{"compound": "Cd4Se3Te", "space_group": "Pmm2", "method": "LDA", "volume [Å³/atom]": 28.3}
{"compound": "PbSn", "space_group": "R-3m", "method": "GGA-PBEsol", "volume [Å³/atom]": 28.4}
{"compound": "Li2Zn2AsP", "space_group": "P-4m2", "method": "BLYP", "volume [Å³/atom]": 17.8}
{"compound": "C11b WSi2", "method": "rev-vdW-DF2", "volume [Å³/atom]": 13.7, "measured": "volume 13.48 Å³/atom (diffraction)"}
{"compound": "W2Mo2S7Se", "space_group": "Pm", "method": "PBE+D3(BJ)", "volume [Å³/atom]": 17.6}
{"compound": "SrPbZrTiO6", "space_group": "Pm", "method": "GGA-PBE", "volume [Å³/atom]": 13.9}
{"compound": "Hf2GeSiO8", "space_group": "C2", "method": "MACE-MPA-0 (machine-learned potential)", "volume [Å³/atom]": 21.9}
{"compound": "TiGe3O8", "space_group": "P3m1", "method": "GGA-PBEsol", "volume [Å³/atom]": 21.7}
{"compound": "CaAl2Si2-type BaCd2As2", "method": "r²SCAN", "volume [Å³/atom]": 27.7}
{"compound": "Tl2SnCl6", "space_group": "Fm-3m", "method": "LDA", "volume [Å³/atom]": 25.1, "measured": "volume 27.53 Å³/atom (diffraction)"}
{"compound": "Al3GaN3As", "space_group": "Amm2", "method": "GGA-PBEsol", "volume [Å³/atom]": 13.1}
{"compound": "GeBiSbSe4", "space_group": "R3m", "method": "rev-vdW-DF2", "volume [Å³/atom]": 26.6}
{"compound": "Sc2CN", "space_group": "P4/mmm", "method": "MACE-MPA-0 (machine-learned potential)", "volume [Å³/atom]": 12.3}
{"compound": "Co2PtNi2", "space_group": "R3m", "method": "MACE-MPA-0 (machine-learned potential)", "volume [Å³/atom]": 12.2}
{"compound": "In2Ga2PSb3", "space_group": "Cm", "method": "GGA-PBEsol", "volume [Å³/atom]": 29.1}
{"compound": "ScNbO4", "space_group": "Pmn21", "method": "PET-OMAD-S+D3(BJ) (machine-learned potential)", "volume [Å³/atom]": 11.1}